DFT results

potassium gallium telluride (KGaTe₂) (I4̄2d, #122) by HSE06+D3 (remark: without LO-TO splitting) -> highest-frequency Γ mode without LO–TO splitting 229 1/cm
Cd3Al2Ge3O12 (Ia-3d) by DFT (r2SCAN) (remark: without LO-TO splitting) -> highest-frequency Γ mode without LO–TO splitting 850 1/cm
orthorhombic chromium molybdate (Pbcn, #60) by r2SCAN+U (remark: without LO-TO splitting) -> highest-frequency Γ mode without LO–TO splitting 1008 1/cm
Li₂MgGeO₄ (lithium magnesium germanate) (Pmn2₁, #31) by r2SCANh (remark: without LO-TO splitting) -> highest-frequency Γ mode without LO–TO splitting 787 1/cm
Cd₂Si₂As₃P (C2, #5) by DFT (r2SCAN) (remark: without LO-TO splitting) -> highest-frequency Γ mode without LO–TO splitting 452 1/cm
sodium calcium phosphide (NaCaP) (F4̄3m, #216) by r2SCAN0 (remark: without LO-TO splitting) -> highest-frequency Γ mode without LO–TO splitting 240 1/cm
scheelite-type yttrium arsenate by DFT (r2SCAN) (remark: without LO-TO splitting) -> highest-frequency Γ mode without LO–TO splitting 828 1/cm; vs experimental value: YAsO4 (I41/amd): highest zone-centre phonon = 888 cm⁻¹ (powder, Raman)
Sc3AlO6 (R-3) by hybrid DFT (HSE06) (remark: without LO-TO splitting) -> highest-frequency Γ mode without LO–TO splitting 713 1/cm
CsBaCoF6 (F-43m) by r2SCAN+U (remark: without LO-TO splitting) -> highest-frequency Γ mode without LO–TO splitting 566 1/cm
Ba₃SeO₆ (C2/m, #12) by HSEsol (remark: without LO-TO splitting) -> highest-frequency Γ mode without LO–TO splitting 745 1/cm
Mg₂TeSe (R3m, #160) by r2SCAN+rVV10 (remark: without LO-TO splitting) -> highest-frequency Γ mode without LO–TO splitting 304 1/cm
Hf3SnO8 (P2) by DFT (r2SCAN) (remark: without LO-TO splitting) -> highest-frequency Γ mode without LO–TO splitting 774 1/cm
scandium titanium oxide (Sc₂TiO₅) (Pnma, #62) by DFT (r2SCAN) (remark: without LO-TO splitting) -> highest-frequency Γ mode without LO–TO splitting 714 1/cm
Bi2Te4O11 (C2/c) by r2SCANh (remark: without LO-TO splitting) -> highest-frequency Γ mode without LO–TO splitting 790 1/cm
lead zirconium oxide (PbZrO₄) (I4₁/a, #88) by PBE0 (remark: without LO-TO splitting) -> highest-frequency Γ mode without LO–TO splitting 687 1/cm
Fe₂V₄O₁₃ (iron tetrapolyvanadate) (P2₁/c, #14) by r2SCAN+U (remark: without LO-TO splitting) -> highest-frequency Γ mode without LO–TO splitting 1031 1/cm
Ba4Lu6O13 (Iba2) by DFT (r2SCAN) (remark: without LO-TO splitting) -> highest-frequency Γ mode without LO–TO splitting 745 1/cm
wurtzstannite copper zinc germanium sulfide by DFT (r2SCAN) (remark: without LO-TO splitting) -> highest-frequency Γ mode without LO–TO splitting 384 1/cm
BaGe₇N₁₀ (Pc, #7) by DFT (PBEsol) (remark: without LO-TO splitting) -> highest-frequency Γ mode without LO–TO splitting 949 1/cm
cadmium zinc selenide (CdZn₄Se₅) (I4̄m2, #119) by HSEsol (remark: without LO-TO splitting) -> highest-frequency Γ mode without LO–TO splitting 243 1/cm
lutetium tungsten oxide (LuWO₄) (P2/c, #13) by r2SCAN+U (remark: without LO-TO splitting) -> highest-frequency Γ mode without LO–TO splitting 822 1/cm
magnesium mercury telluride (Mg₃HgTe₄) (P4̄3m, #215) by r2SCAN0 (remark: without LO-TO splitting) -> highest-frequency Γ mode without LO–TO splitting 272 1/cm
ZrHf₂GeO₈ (I4̄2m, #121) by DFT (r2SCAN) (remark: without LO-TO splitting) -> highest-frequency Γ mode without LO–TO splitting 768 1/cm
betaII-lithium zinc silicate by r2SCAN+U (remark: without LO-TO splitting) -> highest-frequency Γ mode without LO–TO splitting 926 1/cm
Sr4Ti3O10 (I4/mmm) by hybrid DFT (HSE06) (remark: without LO-TO splitting) -> highest-frequency Γ mode without LO–TO splitting 748 1/cm
GeO2 (I-43m) by DFT (r2SCAN) (remark: without LO-TO splitting) -> highest-frequency Γ mode without LO–TO splitting 955 1/cm; vs experimental value: GeO2 (rutile, P42/mnm): highest zone-centre phonon = 870 cm⁻¹ (single crystal, B2g, Raman)
magnesium zinc oxide (MgZn₃O₄) (Cm, #8) by r2SCANh (remark: without LO-TO splitting) -> highest-frequency Γ mode without LO–TO splitting 563 1/cm
lanthanum zinc oxide (La₂ZnO₄) (Pnma, #62) by r2SCANh (remark: without LO-TO splitting) -> highest-frequency Γ mode without LO–TO splitting 672 1/cm
Ba2H2O (Ibam) by HSEsol (remark: without LO-TO splitting) -> highest-frequency Γ mode without LO–TO splitting 833 1/cm
magnesium vanadium oxide (Mg₂VO₃) (Immm, #71) by r2SCAN+U (remark: without LO-TO splitting) -> highest-frequency Γ mode without LO–TO splitting 536 1/cm
scandium vanadium oxide (Sc₃VO₆) (Ia3̄, #206) by r2SCAN+U (remark: without LO-TO splitting) -> highest-frequency Γ mode without LO–TO splitting 667 1/cm
SnAg₂SeS₂ (Cmc2₁, #36) by r2SCAN+rVV10 (remark: without LO-TO splitting) -> highest-frequency Γ mode without LO–TO splitting 364 1/cm